When BaPbSe2 in #194 is calculated with PBEsol, the formation energy is -1.26 eV/atom. We ran PBEsol+DMFT on NbWAu2 in #47 (using the NbWIr2 cell parameters) and found that its calculated band-gap energy is 0.00 eV. When Rb2AuCuSe2 in #12 (-2% axial strain in the [001] direction) is calculated with r²SCAN+D3(BJ)-ATM+SOC, the calculated band-gap energy is 1.50 eV. When Sr2CoPdN in #123 is calculated with SevenNet-0 (machine-learned potential), the atomic volume is 21.0 Å³ per atom. We ran LDA on ScGeSbTe4 in #160 ((0001) plane strained biaxially by +3%) and found that its atomic volume is 29.4 Å³ per atom. We ran r²SCAN+SOC on Li3MgLa2Pd4 in #21 and found that its atomic volume is 20.1 Å³ per atom. When YZrFeAl3 in #160 is calculated with HSE06, the calculated band-gap energy is 0.00 eV. When Ti2WNbRu4 in #123 is calculated with rev-vdW-DF2, the atomic volume is 14.9 Å³ per atom. We ran r2SCAN on Hf6MoWCo4 in I4/mmm and found that its lowest zone-centre optic mode frequency (negative when imaginary) is 59.35 cm-1. We ran PET-MAD-S 1.6 (machine-learned potential) on In3Al3P5Bi in #156 (remark: without LO-TO splitting) and found that its highest-frequency Γ mode without LO–TO splitting is 447 cm-1. When NbNiCo4 in F-43m is calculated with r²SCAN+rVV10, the DOS within ~0.2 eV of EF is 1.155 states/eV per atom, the spin polarization around the Fermi energy is -58.35 % and the maximum atom-resolved spin moment is 1.760 μ_B. We ran PBEsol on Si2MoVN4 in #156 and found that its formation energy is -0.63 eV/atom. When CdHgTe2 in #31 (pressure: 1 GPa) is calculated with r2SCAN (remark: without LO-TO splitting), the highest-frequency Γ mode without LO–TO splitting is 153 cm-1. We ran GFN1-xTB (tight binding) on GeSi7 in P3m1 (-0.5% biaxial strain in the (10-10) plane) and found that its atomic volume is 22.1 Å³ per atom. When K2Ag2TiS4 in #21 is calculated with r²SCAN+rVV10, the calculated band-gap energy is 1.82 eV. We ran MACE-MPA-0 (machine-learned potential) on AlGa3N2Sb2 in P3m1 and found that its atomic volume is 18.8 Å³ per atom. We ran vdW-DF3-opt1 on Na2Be2AsP in #12 and found that its formation energy is -0.47 eV/atom. When Pb6MgSe7 in I4/mmm is calculated with r2SCAN, the formation energy is -0.76 eV/atom. We ran GW (G0W0 from HSE06) on TiSiO4 (titanium orthosilicate) in #82 ((001) plane strained biaxially by +3%) and found that its calculated Eg^dir is 7.700 eV. We ran LDA (VWN) on Sc2NbB6 in P6/mmm and found that its DOS within ~0.2 eV of EF is 0.182 states/eV per atom. When K2HgSnSe4 in #121 (pressure: 2 GPa) is calculated with r2SCAN, the atomic volume is 27.0 Å³ per atom. Experiment gives K2HgSnSe4 (I-42m) at ambient pressure a volume of 28.27 Å³/atom (diffraction). When WMnMoAl in #216 is calculated with HSE06, the atomic volume is 15.2 Å³ per atom. We ran DD-r²SCANH on LiN3 in R-3m and found that its calculated band-gap energy is 6.97 eV. When SnSi4Ge2C in #8 is calculated with HISS, the atomic volume is 18.9 Å³ per atom. When SrZnO2 in R-3m is calculated with rigid-ion Morse (force field) (remark: doubtful: it relaxed to a cell whose proportions differ from the given one's by over 8%; without LO-TO splitting), the highest-frequency Γ mode without LO–TO splitting is 793 cm-1. When Lu2ScInN4 in #123 is calculated with r2SCAN, the D_calc is 9.158 g/cc, the average nearest-neighbor distance is 2.337 Å, the cell parameter a is 4.685 Å, the c-axis lattice parameter is 4.675 Å and the Lu-site bond length averaged over the 6 nearest neighbours is 2.341 Å. We ran r2SCAN on Mo2W5 in #166 and found that its atomic volume is 15.8 Å³ per atom. When K2HfCl2I4 in C2/m (-1.2% uniaxial strain along [001]) is calculated with MVS, the calculated Eg^dir is 2.845 eV. We ran PBEsol on PbCd3S2Te2 in #156 and found that its CBM effective mass is 0.17 mₑ. We ran HSEsol+SOC on TaRuSi in Cmcm (on the lattice of TaCoSi) and found that its DOS within ~0.2 eV of EF is 0.615 states/eV per atom. We ran PBEsol+SOC on hcp cobalt metal and found that its calculated band-gap energy is 0.00 eV. In the lab, it shows a band gap of 0 eV (a metal, no gap). We ran GFN1-xTB (tight binding) on Al4P3Sb in #38 (-3.6% axial strain in the [100] direction) and found that its atomic volume is 21.7 Å³ per atom.